At the non-SCC DFTB (tight binding) level, coesite (silicon(IV) oxide) (-2.4% uniaxial strain along [001]) shows a volume of 10.9 Å³ per atom. In the lab, unstrained SiO2 (C2/c) shows a volume of 11.39 Å³/atom (diffraction).